Crystal, Space group, Theory, Formation energy [eV per atom], observed
L10 NiPd, P4/mmm, DFT (PBE), 0.03, -
V₃Si, "P6₃/mmc, No. 194", DFT (PBE), -0.29, "V3Si (Pm-3n): formation enthalpy -163.3 kJ/mol (powder, 298.15 K, fluorine bomb combustion calorimetry)"
MgH₂F₄, "C2/m, No. 12", r2SCAN+rVV10, -2.60, -
Pa₈Ni₆In, "R3̄, No. 148", r2SCAN meta-GGA, -0.26, -